Calculated properties

MACE-MPA-0 (machine-learned potential) gives Ni2 Ti1 [Fd$\bar{3}$m] a mean atomic volume of 12.7 A^3/atom. DFT (r2SCAN) predicts that Mg5Ag6Ga [Immm] has an E$_{form}$ of -0.18 eV atom⁻¹. DFT (PBEsol) predicts that Cu2 Ge1 S2 Se2 Zn1 [Fmm2] has an E$_{form}$ of -0.40 eV atom⁻¹. DFT (PBEsol) predicts that Fe1 Ir3 Ta4 [I4/mmm] has a calculated band gap E$_{g}$ of 0.00 eV. N12 predicts that stannite-type Cu$_{2}$CdSnTe$_{4}$ has an E$_{form}$ of -0.19 eV atom⁻¹. DFT (r2SCAN) gives ZrP2O6H2 [P-3m1] (+1.6% biaxial strain in the (0001) plane) a calculated band gap E$_{g}$ of 4.70 eV. N12 gives Au1 Cr1 Te2 [Cm] (remark: not the ground state; doubtful: it includes the strain energy of another functional's geometry) an E$_{form}$ of 0.05 eV atom⁻¹. rVV10 predicts that C$_{6}$H$_{6}$S$_{6}$ [P2$_{1}$/c] has a mean atomic volume of 13.3 A^3/atom. Experiment gives it a volume of 14.51 Å³/atom (293 K, diffraction). DFT (r2SCAN) predicts that C$_{4}$H$_{9}$NO$_{4}$Se [Pc] (at a pressure of 4 GPa) has a reciprocal of the direction-averaged inverse hole effective mass of 1.462 m₀. DFT (r2SCAN) predicts that Cs1 In1 Se2 [C2/c] (remark: doubtful: two programs disagree under PBEsol) has an electron band mass of 0.30 m₀. rVV10 gives C$_{18}$H$_{4}$I$_{4}$N$_{4}$S$_{4}$ [P$\bar{1}$] an E$_{form}$ of 0.08 eV atom⁻¹. optB88-vdW predicts that tetrafluoromethane [Cmc2$_{1}$] has a mean atomic volume of 10.9 A^3/atom. When CF4 (C2/c) is measured, the volume is 13.32 Å³/atom (diffraction).